Computed values

compound	symmetry	case	functional	remark	result	measured
VCuO2	R-3m, No. 166	temperature: 300	Boltzmann equation in PET-OMat, on a structure that the potential relaxed and DFT didn't	-	average lattice thermal conductivity at room temperature from the Boltzmann transport equation with a machine-learned potential 16.45 W/m·K; κL along the highest-κL direction (BTE, MLIP, 300 K) 23.08 W/m·K; lowest directional lattice thermal conductivity at room temperature from the Boltzmann transport equation with a machine-learning interatomic potential 13.13 W/m·K; κL,max/κL,min at room temperature (MLIP, BTE) 1.76; average isotopically pure lattice thermal conductivity at room temperature (BTE, machine-learning potential) 16.57 W/m·K; mode-averaged relative phonon linewidth ⟨Γ/ω⟩ (MLFF + BTE, 300 K) 5.66 %	-
Zn3Hg3Cs4Si2Se12	C2/c, No. 15	temperature: 300	Boltzmann equation in PET-MAD, on a structure that the potential relaxed and DFT didn't	-	average lattice thermal conductivity at room temperature from the Boltzmann transport equation with a machine-learned potential 0.33 W/m·K; κL along the highest-κL direction (BTE, MLIP, 300 K) 0.38 W/m·K; lowest directional lattice thermal conductivity at room temperature from the Boltzmann transport equation with a machine-learning interatomic potential 0.27 W/m·K; κL,max/κL,min at room temperature (MLIP, BTE) 1.44; average isotopically pure lattice thermal conductivity at room temperature (BTE, machine-learning potential) 0.34 W/m·K; mode-averaged relative phonon linewidth ⟨Γ/ω⟩ (MLFF + BTE, 300 K) 5.39 %	-
rhombohedral perovskite lanthanum aluminate	-	temperature: 300, grain: 20	Boltzmann equation in PET-MAD, on a structure that the potential relaxed and DFT didn't	-	average lattice thermal conductivity at room temperature from the Boltzmann transport equation with a machine-learned potential 11.82 W/m·K; κL along the highest-κL direction (BTE, MLIP, 300 K) 12.95 W/m·K; lowest directional lattice thermal conductivity at room temperature from the Boltzmann transport equation with a machine-learning interatomic potential 11.25 W/m·K; κL,max/κL,min at room temperature (MLIP, BTE) 1.15; average isotopically pure lattice thermal conductivity at room temperature (BTE, machine-learning potential) 11.83 W/m·K; mode-averaged relative phonon linewidth ⟨Γ/ω⟩ (MLFF + BTE, 300 K) 2.06 %	thermal conductivity = 9 W/(m K) (295 K)
GaInO3	P6_3/mmc, No. 194	temperature: 300, grain: 20	Boltzmann equation in PET-MAD, on a structure that the potential relaxed and DFT didn't	-	average lattice thermal conductivity at room temperature from the Boltzmann transport equation with a machine-learned potential 22.50 W/m·K; κL along the highest-κL direction (BTE, MLIP, 300 K) 24.51 W/m·K; lowest directional lattice thermal conductivity at room temperature from the Boltzmann transport equation with a machine-learning interatomic potential 18.48 W/m·K; κL,max/κL,min at room temperature (MLIP, BTE) 1.33; average isotopically pure lattice thermal conductivity at room temperature (BTE, machine-learning potential) 22.64 W/m·K; mode-averaged relative phonon linewidth ⟨Γ/ω⟩ (MLFF + BTE, 300 K) 1.53 %	-
ZrRu2Ge	Fm-3m, No. 225	temperature: 300	Boltzmann equation in PET-OMAD, on a structure that the potential relaxed and DFT didn't	-	average lattice thermal conductivity at room temperature from the Boltzmann transport equation with a machine-learned potential 21.38 W/m·K; κL along the highest-κL direction (BTE, MLIP, 300 K) 21.38 W/m·K; lowest directional lattice thermal conductivity at room temperature from the Boltzmann transport equation with a machine-learning interatomic potential 21.38 W/m·K; κL,max/κL,min at room temperature (MLIP, BTE) 1.00; average isotopically pure lattice thermal conductivity at room temperature (BTE, machine-learning potential) 27.02 W/m·K; mode-averaged relative phonon linewidth ⟨Γ/ω⟩ (MLFF + BTE, 300 K) 0.34 %	-
W3Ni2Cs2O12	P2_13, No. 198	temperature: 300	Boltzmann equation in PET-OMat, on a structure that the potential relaxed and DFT didn't	without scattering by spins	average lattice thermal conductivity at room temperature from the Boltzmann transport equation with a machine-learned potential 0.70 W/m·K; κL along the highest-κL direction (BTE, MLIP, 300 K) 0.70 W/m·K; lowest directional lattice thermal conductivity at room temperature from the Boltzmann transport equation with a machine-learning interatomic potential 0.70 W/m·K; κL,max/κL,min at room temperature (MLIP, BTE) 1.00; average isotopically pure lattice thermal conductivity at room temperature (BTE, machine-learning potential) 0.70 W/m·K; MLIP lattice thermal conductivity in the a direction at room temperature from the phonon BTE 0.70 W/m·K	-
MgO	Fm-3m	temperature: 300	Boltzmann equation in PET-OMat, on a structure that the potential relaxed and DFT didn't	-	average lattice thermal conductivity at room temperature from the Boltzmann transport equation with a machine-learned potential 44.60 W/m·K; κL along the highest-κL direction (BTE, MLIP, 300 K) 44.60 W/m·K; lowest directional lattice thermal conductivity at room temperature from the Boltzmann transport equation with a machine-learning interatomic potential 44.60 W/m·K; κL,max/κL,min at room temperature (MLIP, BTE) 1.00; average isotopically pure lattice thermal conductivity at room temperature (BTE, machine-learning potential) 49.27 W/m·K; mode-averaged relative phonon linewidth ⟨Γ/ω⟩ (MLFF + BTE, 300 K) 0.90 %	thermal conductivity = 38 W/(m K) (ceramic, 298 K)
ZnAg2SiTe4	I-4, No. 82	temperature: 300	Boltzmann equation in PET-MAD, on a structure that the potential relaxed and DFT didn't	-	average lattice thermal conductivity at room temperature from the Boltzmann transport equation with a machine-learned potential 1.72 W/m·K; κL along the highest-κL direction (BTE, MLIP, 300 K) 1.74 W/m·K; lowest directional lattice thermal conductivity at room temperature from the Boltzmann transport equation with a machine-learning interatomic potential 1.67 W/m·K; κL,max/κL,min at room temperature (MLIP, BTE) 1.04; average isotopically pure lattice thermal conductivity at room temperature (BTE, machine-learning potential) 1.73 W/m·K; mode-averaged relative phonon linewidth ⟨Γ/ω⟩ (MLFF + BTE, 300 K) 3.01 %	-
BeCa2Sb2	Ibam, No. 72	temperature: 300, grain: 50	Boltzmann equation in PET-MAD, on a structure that the potential relaxed and DFT didn't	-	average lattice thermal conductivity at room temperature from the Boltzmann transport equation with a machine-learned potential 3.73 W/m·K; κL along the highest-κL direction (BTE, MLIP, 300 K) 4.13 W/m·K; lowest directional lattice thermal conductivity at room temperature from the Boltzmann transport equation with a machine-learning interatomic potential 3.26 W/m·K; κL,max/κL,min at room temperature (MLIP, BTE) 1.27; average isotopically pure lattice thermal conductivity at room temperature (BTE, machine-learning potential) 3.76 W/m·K; mode-averaged relative phonon linewidth ⟨Γ/ω⟩ (MLFF + BTE, 300 K) 1.26 %	-
SnAl2ZnSb4	I-4, No. 82	temperature: 300	Boltzmann equation in PET-MAD, on a structure that the potential relaxed and DFT didn't	-	average lattice thermal conductivity at room temperature from the Boltzmann transport equation with a machine-learned potential 22.07 W/m·K; κL along the highest-κL direction (BTE, MLIP, 300 K) 22.94 W/m·K; lowest directional lattice thermal conductivity at room temperature from the Boltzmann transport equation with a machine-learning interatomic potential 20.32 W/m·K; κL,max/κL,min at room temperature (MLIP, BTE) 1.13; average isotopically pure lattice thermal conductivity at room temperature (BTE, machine-learning potential) 22.52 W/m·K; mode-averaged relative phonon linewidth ⟨Γ/ω⟩ (MLFF + BTE, 300 K) 0.63 %	-
ordered Ge0.25Si0.75C	I-42m, No. 121	temperature: 300	Boltzmann equation in PET-MAD, on a structure that the potential relaxed and DFT didn't	-	average lattice thermal conductivity at room temperature from the Boltzmann transport equation with a machine-learned potential 179.81 W/m·K; κL along the highest-κL direction (BTE, MLIP, 300 K) 180.71 W/m·K; lowest directional lattice thermal conductivity at room temperature from the Boltzmann transport equation with a machine-learning interatomic potential 177.99 W/m·K; κL,max/κL,min at room temperature (MLIP, BTE) 1.02; average isotopically pure lattice thermal conductivity at room temperature (BTE, machine-learning potential) 225.20 W/m·K; mode-averaged relative phonon linewidth ⟨Γ/ω⟩ (MLFF + BTE, 300 K) 0.19 %	-
GaHg2CuTe4	I-42m, No. 121	temperature: 300	Boltzmann equation in PET-MAD, on a structure that the potential relaxed and DFT didn't	-	average lattice thermal conductivity at room temperature from the Boltzmann transport equation with a machine-learned potential 1.52 W/m·K; κL along the highest-κL direction (BTE, MLIP, 300 K) 1.73 W/m·K; lowest directional lattice thermal conductivity at room temperature from the Boltzmann transport equation with a machine-learning interatomic potential 1.12 W/m·K; κL,max/κL,min at room temperature (MLIP, BTE) 1.54; average isotopically pure lattice thermal conductivity at room temperature (BTE, machine-learning potential) 1.53 W/m·K; mode-averaged relative phonon linewidth ⟨Γ/ω⟩ (MLFF + BTE, 300 K) 3.88 %	-
indium nitride	F-43m, No. 216	temperature: 300	Boltzmann equation in PET-MAD, on a structure that the potential relaxed and DFT didn't	-	average lattice thermal conductivity at room temperature from the Boltzmann transport equation with a machine-learned potential 112.20 W/m·K; κL along the highest-κL direction (BTE, MLIP, 300 K) 112.20 W/m·K; lowest directional lattice thermal conductivity at room temperature from the Boltzmann transport equation with a machine-learning interatomic potential 112.20 W/m·K; κL,max/κL,min at room temperature (MLIP, BTE) 1.00; average isotopically pure lattice thermal conductivity at room temperature (BTE, machine-learning potential) 113.27 W/m·K; mode-averaged relative phonon linewidth ⟨Γ/ω⟩ (MLFF + BTE, 300 K) 0.23 %	InN (P63mc): thermal conductivity = 1.2 W/(cm K), or 120 W/(m K)
ordered MgSe0.2S0.8	R3m, No. 160	temperature: 300, grain: 20	Boltzmann equation in PET-MAD, on a structure that the potential relaxed and DFT didn't	-	average lattice thermal conductivity at room temperature from the Boltzmann transport equation with a machine-learned potential 18.17 W/m·K; average isotopically pure lattice thermal conductivity at room temperature (BTE, machine-learning potential) 19.40 W/m·K; mode-averaged relative phonon linewidth ⟨Γ/ω⟩ (MLFF + BTE, 300 K) 0.57 %; phonon MFP at 50% of cumulative κL at room temperature from the Boltzmann transport equation with an MLIP 49.5 nm; average lattice thermal conductivity at room temperature for a grain size of 20 nm (BTE, machine-learning potential) 5.72 W/m·K	-
Sn2Ga2GeO3N4	P6_3/mmc, No. 194	temperature: 300	Boltzmann equation in PET-MAD, on a structure that the potential relaxed and DFT didn't	-	average lattice thermal conductivity at room temperature from the Boltzmann transport equation with a machine-learned potential 15.34 W/m·K; average isotopically pure lattice thermal conductivity at room temperature (BTE, machine-learning potential) 15.81 W/m·K; mode-averaged relative phonon linewidth ⟨Γ/ω⟩ (MLFF + BTE, 300 K) 1.75 %; wave-like tunneling fraction of κL at room temperature from the Boltzmann transport equation with a machine learning potential 2.12 %; MLIP-BTE ratio of four-phonon to total scattering for heat-conducting modes at room temperature 3.2 %; phonon MFP at 50% of cumulative κL at room temperature from the Boltzmann transport equation with an MLIP 52.4 nm	-
bismuth orthosilicate	I-43d, No. 220	temperature: 300	Boltzmann equation in PET-MAD, on a structure that the potential relaxed and DFT didn't	-	average lattice thermal conductivity at room temperature from the Boltzmann transport equation with a machine-learned potential 2.35 W/m·K; κL along the highest-κL direction (BTE, MLIP, 300 K) 2.35 W/m·K; lowest directional lattice thermal conductivity at room temperature from the Boltzmann transport equation with a machine-learning interatomic potential 2.35 W/m·K; κL,max/κL,min at room temperature (MLIP, BTE) 1.00; average isotopically pure lattice thermal conductivity at room temperature (BTE, machine-learning potential) 2.36 W/m·K; mode-averaged relative phonon linewidth ⟨Γ/ω⟩ (MLFF + BTE, 300 K) 2.52 %	thermal conductivity = 2.82 W/(m K) (ceramic, sintered at 900 °C)
W3CsBr3Cl4	R3, No. 146	temperature: 300	Boltzmann equation in PET-MAD, on a structure that the potential relaxed and DFT didn't	-	average lattice thermal conductivity at room temperature from the Boltzmann transport equation with a machine-learned potential 0.17 W/m·K; κL along the highest-κL direction (BTE, MLIP, 300 K) 0.19 W/m·K; lowest directional lattice thermal conductivity at room temperature from the Boltzmann transport equation with a machine-learning interatomic potential 0.14 W/m·K; κL,max/κL,min at room temperature (MLIP, BTE) 1.41; average isotopically pure lattice thermal conductivity at room temperature (BTE, machine-learning potential) 0.17 W/m·K; mode-averaged relative phonon linewidth ⟨Γ/ω⟩ (MLFF + BTE, 300 K) 5.52 %	-
Al2SnSi2O8	C2/c	temperature: 300	Boltzmann equation in PET-MAD, on a structure that the potential relaxed and DFT didn't	-	average lattice thermal conductivity at room temperature from the Boltzmann transport equation with a machine-learned potential 2.28 W/m·K; κL along the highest-κL direction (BTE, MLIP, 300 K) 2.60 W/m·K; lowest directional lattice thermal conductivity at room temperature from the Boltzmann transport equation with a machine-learning interatomic potential 2.04 W/m·K; κL,max/κL,min at room temperature (MLIP, BTE) 1.27; average isotopically pure lattice thermal conductivity at room temperature (BTE, machine-learning potential) 2.28 W/m·K; mode-averaged relative phonon linewidth ⟨Γ/ω⟩ (MLFF + BTE, 300 K) 2.26 %	-
V4SrO9	P4/n, No. 85	temperature: 300	Boltzmann equation in PET-OMat, on a structure that the potential relaxed and DFT didn't	-	average lattice thermal conductivity at room temperature from the Boltzmann transport equation with a machine-learned potential 4.83 W/m·K; κL along the highest-κL direction (BTE, MLIP, 300 K) 5.84 W/m·K; lowest directional lattice thermal conductivity at room temperature from the Boltzmann transport equation with a machine-learning interatomic potential 2.82 W/m·K; κL,max/κL,min at room temperature (MLIP, BTE) 2.07; average isotopically pure lattice thermal conductivity at room temperature (BTE, machine-learning potential) 4.85 W/m·K; mode-averaged relative phonon linewidth ⟨Γ/ω⟩ (MLFF + BTE, 300 K) 1.43 %	-
Cu12SrBaO8	P2_1, No. 4	temperature: 300	Boltzmann equation in PET-MAD, on a structure that the potential relaxed and DFT didn't	-	average lattice thermal conductivity at room temperature from the Boltzmann transport equation with a machine-learned potential 0.60 W/m·K; κL along the highest-κL direction (BTE, MLIP, 300 K) 0.65 W/m·K; lowest directional lattice thermal conductivity at room temperature from the Boltzmann transport equation with a machine-learning interatomic potential 0.51 W/m·K; κL,max/κL,min at room temperature (MLIP, BTE) 1.27; average isotopically pure lattice thermal conductivity at room temperature (BTE, machine-learning potential) 0.60 W/m·K; mode-averaged relative phonon linewidth ⟨Γ/ω⟩ (MLFF + BTE, 300 K) 5.52 %	-
Ga2Os	Fddd, No. 70	temperature: 300	Boltzmann equation in PET-MAD, on a structure that the potential relaxed and DFT didn't	-	average lattice thermal conductivity at room temperature from the Boltzmann transport equation with a machine-learned potential 8.41 W/m·K; κL along the highest-κL direction (BTE, MLIP, 300 K) 10.17 W/m·K; lowest directional lattice thermal conductivity at room temperature from the Boltzmann transport equation with a machine-learning interatomic potential 6.80 W/m·K; κL,max/κL,min at room temperature (MLIP, BTE) 1.50; average isotopically pure lattice thermal conductivity at room temperature (BTE, machine-learning potential) 8.52 W/m·K; mode-averaged relative phonon linewidth ⟨Γ/ω⟩ (MLFF + BTE, 300 K) 1.05 %	-
ThLaAsO2	P3m1, No. 156	temperature: 300	Boltzmann equation in PET-MAD, on a structure that the potential relaxed and DFT didn't	-	average lattice thermal conductivity at room temperature from the Boltzmann transport equation with a machine-learned potential 6.45 W/m·K; κL along the highest-κL direction (BTE, MLIP, 300 K) 6.52 W/m·K; lowest directional lattice thermal conductivity at room temperature from the Boltzmann transport equation with a machine-learning interatomic potential 6.32 W/m·K; κL,max/κL,min at room temperature (MLIP, BTE) 1.03; average isotopically pure lattice thermal conductivity at room temperature (BTE, machine-learning potential) 6.46 W/m·K; mode-averaged relative phonon linewidth ⟨Γ/ω⟩ (MLFF + BTE, 300 K) 1.93 %	-
VTaO4	I4_1md, No. 109	temperature: 300, grain: 50	Boltzmann equation in PET-OMat, on a structure that the potential relaxed and DFT didn't	-	average lattice thermal conductivity at room temperature from the Boltzmann transport equation with a machine-learned potential 8.75 W/m·K; κL along the highest-κL direction (BTE, MLIP, 300 K) 9.85 W/m·K; lowest directional lattice thermal conductivity at room temperature from the Boltzmann transport equation with a machine-learning interatomic potential 8.20 W/m·K; κL,max/κL,min at room temperature (MLIP, BTE) 1.20; average isotopically pure lattice thermal conductivity at room temperature (BTE, machine-learning potential) 8.75 W/m·K; mode-averaged relative phonon linewidth ⟨Γ/ω⟩ (MLFF + BTE, 300 K) 1.92 %	-
Ag2CuTaS4	P-42m	temperature: 300	Boltzmann equation in PET-MAD, on a structure that the potential relaxed and DFT didn't	-	average lattice thermal conductivity at room temperature from the Boltzmann transport equation with a machine-learned potential 1.42 W/m·K; κL along the highest-κL direction (BTE, MLIP, 300 K) 1.59 W/m·K; lowest directional lattice thermal conductivity at room temperature from the Boltzmann transport equation with a machine-learning interatomic potential 1.33 W/m·K; κL,max/κL,min at room temperature (MLIP, BTE) 1.20; average isotopically pure lattice thermal conductivity at room temperature (BTE, machine-learning potential) 1.42 W/m·K; mode-averaged relative phonon linewidth ⟨Γ/ω⟩ (MLFF + BTE, 300 K) 4.98 %	-
VMg2LaN4	P3_121, No. 152	temperature: 300	Boltzmann equation in PET-MAD, on a structure that the potential relaxed and DFT didn't	-	average lattice thermal conductivity at room temperature from the Boltzmann transport equation with a machine-learned potential 2.33 W/m·K; κL along the highest-κL direction (BTE, MLIP, 300 K) 2.47 W/m·K; lowest directional lattice thermal conductivity at room temperature from the Boltzmann transport equation with a machine-learning interatomic potential 2.26 W/m·K; κL,max/κL,min at room temperature (MLIP, BTE) 1.09; average isotopically pure lattice thermal conductivity at room temperature (BTE, machine-learning potential) 2.37 W/m·K; mode-averaged relative phonon linewidth ⟨Γ/ω⟩ (MLFF + BTE, 300 K) 2.41 %	-
Be4BaLi2As4	I4/mmm, No. 139	temperature: 300	Boltzmann equation in PET-MAD, on a structure that the potential relaxed and DFT didn't	-	average lattice thermal conductivity at room temperature from the Boltzmann transport equation with a machine-learned potential 5.10 W/m·K; κL along the highest-κL direction (BTE, MLIP, 300 K) 6.24 W/m·K; lowest directional lattice thermal conductivity at room temperature from the Boltzmann transport equation with a machine-learning interatomic potential 2.82 W/m·K; κL,max/κL,min at room temperature (MLIP, BTE) 2.21; average isotopically pure lattice thermal conductivity at room temperature (BTE, machine-learning potential) 5.12 W/m·K; mode-averaged relative phonon linewidth ⟨Γ/ω⟩ (MLFF + BTE, 300 K) 2.69 %	-
GaCdKCs2Se4	P2_12_12_1, No. 19	temperature: 300	Boltzmann equation in PET-MAD, on a structure that the potential relaxed and DFT didn't	-	average lattice thermal conductivity at room temperature from the Boltzmann transport equation with a machine-learned potential 0.33 W/m·K; κL along the highest-κL direction (BTE, MLIP, 300 K) 0.37 W/m·K; lowest directional lattice thermal conductivity at room temperature from the Boltzmann transport equation with a machine-learning interatomic potential 0.27 W/m·K; κL,max/κL,min at room temperature (MLIP, BTE) 1.36; average isotopically pure lattice thermal conductivity at room temperature (BTE, machine-learning potential) 0.33 W/m·K; mode-averaged relative phonon linewidth ⟨Γ/ω⟩ (MLFF + BTE, 300 K) 4.37 %	-
PdCuO2	Pmmm, No. 47	temperature: 300	Boltzmann equation in PET-MAD, on a structure that the potential relaxed and DFT didn't	-	average lattice thermal conductivity at room temperature from the Boltzmann transport equation with a machine-learned potential 39.95 W/m·K; κL along the highest-κL direction (BTE, MLIP, 300 K) 54.76 W/m·K; lowest directional lattice thermal conductivity at room temperature from the Boltzmann transport equation with a machine-learning interatomic potential 30.82 W/m·K; κL,max/κL,min at room temperature (MLIP, BTE) 1.78; average isotopically pure lattice thermal conductivity at room temperature (BTE, machine-learning potential) 42.44 W/m·K; mode-averaged relative phonon linewidth ⟨Γ/ω⟩ (MLFF + BTE, 300 K) 0.90 %	-
ZnInAl2As3Se	R3m	temperature: 300	Boltzmann equation in PET-MAD, on a structure that the potential relaxed and DFT didn't	-	average lattice thermal conductivity at room temperature from the Boltzmann transport equation with a machine-learned potential 14.27 W/m·K; κL along the highest-κL direction (BTE, MLIP, 300 K) 16.27 W/m·K; lowest directional lattice thermal conductivity at room temperature from the Boltzmann transport equation with a machine-learning interatomic potential 10.28 W/m·K; κL,max/κL,min at room temperature (MLIP, BTE) 1.58; average isotopically pure lattice thermal conductivity at room temperature (BTE, machine-learning potential) 14.46 W/m·K; mode-averaged relative phonon linewidth ⟨Γ/ω⟩ (MLFF + BTE, 300 K) 0.91 %	-
kyanite (Al2SiO5)	P-1, No. 2	temperature: 300	Boltzmann equation in PET-MAD, on a structure that the potential relaxed and DFT didn't	-	average lattice thermal conductivity at room temperature from the Boltzmann transport equation with a machine-learned potential 21.21 W/m·K; κL along the highest-κL direction (BTE, MLIP, 300 K) 23.71 W/m·K; lowest directional lattice thermal conductivity at room temperature from the Boltzmann transport equation with a machine-learning interatomic potential 19.46 W/m·K; κL,max/κL,min at room temperature (MLIP, BTE) 1.22; average isotopically pure lattice thermal conductivity at room temperature (BTE, machine-learning potential) 21.25 W/m·K; mode-averaged relative phonon linewidth ⟨Γ/ω⟩ (MLFF + BTE, 300 K) 0.81 %	thermal conductivity = 17.4 W/(m K) (kyanite, polycrystal, 298 K)
zinc silicon phosphide	I-42d, No. 122	temperature: 300	Boltzmann equation in PET-MAD, on a structure that the potential relaxed and DFT didn't	-	average lattice thermal conductivity at room temperature from the Boltzmann transport equation with a machine-learned potential 25.82 W/m·K; κL along the highest-κL direction (BTE, MLIP, 300 K) 26.43 W/m·K; lowest directional lattice thermal conductivity at room temperature from the Boltzmann transport equation with a machine-learning interatomic potential 24.60 W/m·K; κL,max/κL,min at room temperature (MLIP, BTE) 1.07; average isotopically pure lattice thermal conductivity at room temperature (BTE, machine-learning potential) 26.82 W/m·K; mode-averaged relative phonon linewidth ⟨Γ/ω⟩ (MLFF + BTE, 300 K) 0.65 %	-
tangeite CaCuVO5H	-	temperature: 300	Boltzmann equation in PET-OMat, on a structure that the potential relaxed and DFT didn't	without scattering by spins	average lattice thermal conductivity at room temperature from the Boltzmann transport equation with a machine-learned potential 1.04 W/m·K; κL along the highest-κL direction (BTE, MLIP, 300 K) 1.24 W/m·K; lowest directional lattice thermal conductivity at room temperature from the Boltzmann transport equation with a machine-learning interatomic potential 0.75 W/m·K; κL,max/κL,min at room temperature (MLIP, BTE) 1.65; average isotopically pure lattice thermal conductivity at room temperature (BTE, machine-learning potential) 1.05 W/m·K; MLIP lattice thermal conductivity in the a direction at room temperature from the phonon BTE 1.13 W/m·K	-